Calculations on ZnTe [F-43m] (-2.4% uniaxial strain along [110]) with GGA-PBEsol yield a volume of 27.6 Å³/atom. Experiment gives unstrained ZnTe (F-43m) a volume of 28.08 Å³/atom (diffraction). Calculations on V4Co4SiGe3 [P-43m] with TASK yield a mean electron mass of 0.42 m_e. Calculations on orthorhombic Sr₄SeTe₃ [Cmmm] with GGA-PBEsol yield an energy of formation of -1.81 eV/atom. With GGA-PBEsol, we obtain for orthorhombic Mg₃ZnO₄ [Pmmm] ((001) biaxial strain, ε∥ = +2.4%, ε⊥ = 0) a theoretical band gap of 2.64 eV. With HSE06, we obtain for Mg2CdZnTe4 [P-4m2] a theoretical band gap of 2.39 eV. Calculations on trigonal LaAl₂Ge₂ [P3̄m1] with GGA-PBEsol yield a theoretical band gap of 0.00 eV. Experiment gives it a band gap of 0 eV (a metal, no gap). With HSE06, we obtain for tetragonal Rb₂Li₂SSe [P4mm] (lattice fixed to that of K₂Li₂SSe) a theoretical band gap of 3.95 eV. Calculations on tetragonal BeCdSn₂P₄ [I4̄] with PET-OMAD-S (machine-learned potential) yield a volume of 22.1 Å³/atom. Calculations on WTiO4 [Imm2] with GGA-PBEsol yield a volume of 16.0 Å³/atom. Calculations on trigonal Hf₂SnS₅Se [P3m1] with DD-r2SCANH yield a theoretical band gap of 1.50 eV. With GGA-PBEsol, we obtain for monoclinic Au₂CaSiSe₂Te₂ [C2] a volume of 25.8 Å³/atom. Calculations on trigonal InAlSb₂ [P3m1] (+4.5% (112̄0) biaxial strain) with SCAN yield an energy relative to the unstrained cell of 37.60 meV/atom and a mean in-plane stress, positive in tension of 4.013 GPa. With PET-OMat-S (machine-learned potential), we obtain for trigonal Si₇Ge₉ [P3m1] (+0.8% uniaxial strain parallel to [0001]) a volume of 22.3 Å³/atom. Calculations on rhombohedral Hg₆S₃Se₂Te [R3m] with GGA-PBEsol yield a shear modulus (Hill average) of 14.12 GPa, a Young's modulus (Hill average) of 38.88 GPa, an elastic constant C11 of 72.90 GPa, an elastic constant C12 of 45.23 GPa, an elastic constant C13 of 37.85 GPa and an elastic constant C33 of 84.98 GPa. With GGA-PBEsol, we obtain for cubic ScCdNi₄ [F4̄3m] a lowest optical phonon at the zone centre (negative if imaginary) of 129.8 cm⁻¹. With GGA-PBEsol, we obtain for tetragonal LiBa₄AgC₂O₁₀ [I4̄2m] a shear modulus (Hill average) of 30.64 GPa, a Young's modulus (Hill average) of 80.64 GPa, an elastic constant C11 of 141.8 GPa, an elastic constant C12 of 44.04 GPa and an elastic constant C13 of 44.93 GPa. Calculations on tetragonal Ba₂HfZrO₆ [P4/mmm] (-1.6% (001) biaxial strain) with r²SCAN yield a volume of 14.3 Å³/atom. Calculations on CsSnFBr2 [P21/m] (at 6 GPa) with MACE-MPA-0 (machine-learned potential) yield a lowest optical phonon at the zone centre (negative if imaginary) of 38.27 cm⁻¹. With PET-OMat-S (machine-learned potential), we obtain for tetragonal Hf₂MoAu [P4/mmm] an energy of formation of -0.38 eV/atom. With PET-OMat-S (machine-learned potential), we obtain for orthorhombic W₄Pd [Fmmm] (remark: without LO-TO splitting) a top optical phonon of 203 cm-1. Calculations on thortveitite (scandium disilicate) [C2/m] (at a pressure of 6 GPa) with LDA yield a theoretical band gap of 4.39 eV. With GGA-PBEsol, we obtain for cubic Ti₆ZnSi [Pm3̄] (remark: without LO-TO splitting) a top optical phonon of 331 cm-1. Calculations on hexagonal SnAs (tin arsenide) [P6₃/mmc] with LAK yield a density of states within about 0.2 eV of the Fermi level of 0.201 states/eV per atom and a mean Fermi velocity of 7.153 10⁵ m/s. With DD-r2SCANH, we obtain for tetragonal Na₂TlTaSe₄ [I4̄2m] a theoretical smallest direct gap of 3.028 eV.